Simulation summary

According to DFT (LDA), MgCd2Hg2S5 [I-4m2] has a calculated largest energy gap near the Fermi level of 0.709 eV and a calculated highest occupied to lowest unoccupied eigenvalue gap of 0.709 eV. According to vdW-DF3-opt2, a neutral Ga interstitial in GaAlAs2 [Pm] (48-atom cell) has a calculated largest energy gap near the Fermi level of 0.909 eV and a calculated highest occupied to lowest unoccupied eigenvalue gap of 0.000 eV. At the SOGGA level, wurtzite InP [P63mc] shows a calculated largest energy gap near the Fermi level of 0.610 eV and a calculated highest occupied to lowest unoccupied eigenvalue gap of 0.610 eV. As measured, InP (P63mc) has a band gap of 1.42 eV (nanostructure, 300 K, photoluminescence). According to hybrid DFT (HSE06), a P_{Te} center in MgGa2Te4 [I-4] (1 in every 20 substituted) has a calculated largest energy gap near the Fermi level of 1.936 eV and a calculated highest occupied to lowest unoccupied eigenvalue gap of 0.000 eV. According to hybrid DFT (HSE06), a Si_{P} center (site 2 of 2) in Ga6P5As [P31m] (1 in every 15 substituted) has a calculated largest energy gap near the Fermi level of 1.749 eV and a calculated highest occupied to lowest unoccupied eigenvalue gap of 0.000 eV. According to hybrid DFT (HSE06), TiSnTe4 [I-4] has a calculated largest energy gap near the Fermi level of 0.589 eV and a calculated highest occupied to lowest unoccupied eigenvalue gap of 0.589 eV. At the DSH level, Cd2HgZnTe4 [Pmm2] shows a calculated largest energy gap near the Fermi level of 1.379 eV and a calculated highest occupied to lowest unoccupied eigenvalue gap of 1.379 eV. At the hybrid DFT (HSE06) level, a Se_{Po} center in Rb3PoH [R-3m] (1 in every 7 substituted) shows a calculated largest energy gap near the Fermi level of 2.840 eV and a calculated highest occupied to lowest unoccupied eigenvalue gap of 2.840 eV.